With mTASK, we obtain for Ba2InSbSe5 (Cmc21) (on the r2SCAN+rVV10 structure) a calculated bandgap of 1.9 eV. In experiments on it, the optical gap is 1.92 eV (at an unstated temperature).
With r²SCAN0, we obtain for monoclinic BaTe4O9 (C2/c, monoclinic) a calculated bandgap of 5.4 eV.
With PBE0, we obtain for TlBiS2 (R-3m) (on the r2SCAN+rVV10 structure) a calculated bandgap of 1.4 eV. Experimentally, it has a band gap of 0.4 eV.
Calculations on cubic Cr3Si (Pm-3n, cubic) with r²SCANh yield a calculated bandgap of 0.0 eV. Experiment gives Cr3Si (Pm-3n) a band gap of 0 eV (A15, metallic, no gap).